First-principles data

GGA-PBEsol run on cubic RhAgCdH6 (F-43m) finished: bulk modulus = 83 GPa
GGA-PBEsol run on rhombohedral HfZnO3 (R3c) finished: energy of formation = -2.6 eV per atom
GGA-PBEsol run on rhombohedral SnPb4S4Se (R-3m), -2% biaxial strain in the (0001) plane finished: energy relative to the unstrained cell = 5.324 meV/atom, mean in-plane stress, positive in tension = -1.673 GPa
BLYP run on tetragonal CdZnAg2Au4 (I4/mmm), +1% uniaxial strain along [110] finished: density of states within about 0.2 eV of the Fermi level = 0.286 states/eV per atom
GGA-PBEsol run on CdB2O4 (Cccm), -0.8% uniaxial strain along [100] finished: static permittivity = 11
vdW-DF2 run on CrIr3 (Pm-3m) finished: energy of formation = -0.2 eV per atom
PET-OMat-S (machine-learned potential) run on tetragonal AgPt2Ti (I4/mmm) finished: shear modulus (Hill average) = 81.08 GPa, Young's modulus (Hill average) = 213.7 GPa, elastic constant C11 = 256.4 GPa, elastic constant C12 = 169.1 GPa, elastic constant C13 = 154.5 GPa, elastic constant C33 = 292.4 GPa
MACE-MPA-0 (machine-learned potential) run on orthorhombic SnHfO4 (Cmmm) finished: volume = 13 Å³ per atom
HSE12s run on monoclinic Sn3Se2Te (P2_1/m), on the lattice of Pb3Se2Te finished: theoretical band gap = 0.5 eV
BEEF-vdW run on Ca3Ag2Zn (Cmmm) finished: volume = 27 Å³ per atom
GGA-PBEsol run on SrRuIrAs2 (I-4m2) finished: elastic constant C33 = 96.31 GPa, elastic constant C44 = 18.80 GPa, Drude plasma energy (mean over directions) = 3.450 eV, Drude plasma energy (in the basal plane) = 3.624 eV, Drude plasma energy (along c) = 3.073 eV, resistivity times mean free path, ρλ (mean over directions) = 20.71 10⁻¹⁶ Ω m²
r2SCAN+SOC run on trigonal TlCdCsCl6 (P312) finished: energy of formation = -1.4 eV per atom
r²SCAN run on rhombohedral ScCdAsSe (R3m) finished: highest zone-centre vibration of the computed cell = 265.3 cm⁻¹
GGA-PBEsol run on monoclinic InKRb2Br4 (P2/m), +1% uniaxial strain along [001] finished: lowest optical phonon at the zone centre (negative if imaginary) = 28.68 cm⁻¹, mean electronic relative permittivity = 3.191, long-wavelength refractive index (mean over directions) = 1.786
r2SCAN+rVV10 run on trigonal PbTi2Sr3O9 (P-3m1) finished: mean electron mass = 0.52 electron masses
r²SCAN run on rhombohedral Sn5SSe3Te (R3m) (remark: doubtful: the gap is so narrow that the bands may be inverted) finished: mean electron mass = 0.14 electron masses
r2SCAN+D3(BJ)-ATM+SOC run on tetragonal Mg2Cd3SeTe4 (I-4m2) finished: volume = 33 Å³ per atom
B1WC run on rhombohedral ZnPbSe2 (R3m) finished: theoretical band gap = 1.4 eV
HSE run on monoclinic SnInI3 (C2/m) finished: mean distance from I to its nearest neighbour = 3.129 Å
HISS run on YbLuCo4 (I-4m2) finished: net moment = 0.9 μB per atom
r²SCAN run on monoclinic KHTe (P2_1/m) finished: lowest optical phonon at the zone centre (negative if imaginary) = 29.40 cm⁻¹
PBEsol+SOC run on KLiBe2As2 (P-3m1) finished: theoretical band gap = 1.1 eV
MACE-MPA-0 (machine-learned potential) run on cubic FeLuSr2O6 (Fm-3m) (remark: not the ground state; without LO-TO splitting) finished: top optical phonon = 625 cm⁻¹
PBE0 run on wurtzite indium nitride (P6_3mc), -1.6% uniaxial strain along [11-20] finished: volume = 15 Å³ per atom [observed: unstrained InN (P63mc): volume 15.39 Å³/atom (diffraction)]
WC run on tetragonal ditungsten boride (I4/mcm), +4.5% uniaxial strain along [100], other dimensions held finished: density of states within about 0.2 eV of the Fermi level = 0.604 states/eV per atom
OFR2 run on BeZn3Te4 (P-4m2), -1.2% biaxial strain in the (100) plane finished: volume = 26 Å³ per atom
MACE-MPA-0 (machine-learned potential) run on antiperovskite La3AlN (Pm-3m) finished: energy of formation = -0.8 eV per atom
GGA-PBEsol run on tetragonal Sb3O4Br (P4/mmm) finished: hole mass (harmonic mean over directions) = 1.311 m_e, shear modulus (Hill average) = 42.05 GPa, Young's modulus (Hill average) = 106.6 GPa, elastic constant C11 = 163.8 GPa, elastic constant C12 = 97.54 GPa
GAM run on tetragonal AuNiAg4 (P4/mmm), on the lattice of Rh4NiAu finished: lowest optical phonon at the zone centre (negative if imaginary) = 45.30 cm⁻¹
SG4 run on monoclinic ordered HgS0.25Se0.75 (Cm) finished: energy of formation = -0.2 eV per atom
r²SCAN run on hexagonal WHfCS (P-6m2) finished: volume = 14 Å³ per atom
SevenNet-l3i5 (machine-learned potential) run on rhombohedral Ni3Mg2Si (R-3m) finished: energy of formation = -0.5 eV per atom